When Mo5Pd [Cmmm] is calculated with r2SCAN, the volume is 15.6 Å³ per atom.

We ran r2SCAN on Rb2NbO3F [#107] and found that its volume is 16.6 Å³ per atom.

We ran PBEsol on Hg3Ga2O6 [#167] and found that its volume is 17.1 Å³ per atom.

When TeAs2 [P-3m1] is calculated with r²SCAN+D3(BJ), the volume is 24.7 Å³ per atom.

When VCrPt14 [#44] is calculated with PBEsol, the volume is 14.8 Å³ per atom.

When Cd2LaNi [Cmcm] is calculated with r2SCAN, the volume is 21.6 Å³ per atom.

When MnFe2Al3 [Cmmm] (at 2 GPa) is calculated with MACE-MPA-0 (machine-learned potential), the volume is 12.0 Å³ per atom.

When C2H6Se6 [#14] (-1.5% uniaxial strain parallel to [010]) is calculated with r²SCAN+D3(BJ), the volume is 18.5 Å³ per atom.

In experiments on TiSe2 (P-3m1) at ambient pressure, the volume is 21.80 Å³/atom (diffraction). When titanium diselenide (TiSe2) [#166] (at a pressure of 4 GPa) is calculated with rev-vdW-DF2, the volume is 21.5 Å³ per atom.

We ran r2SCAN on InGa6As6Sb [R3m] (at 8 GPa) and found that its volume is 22.1 Å³ per atom.

We ran CHGNet 0.3.0 (machine-learned potential) on Rh3IrAl4 [#123] (biaxially strained by -1% in the (110) plane) and found that its volume is 13.5 Å³ per atom.

We ran PBEsol on La4Au3Ge [#25] and found that its volume is 26.6 Å³ per atom.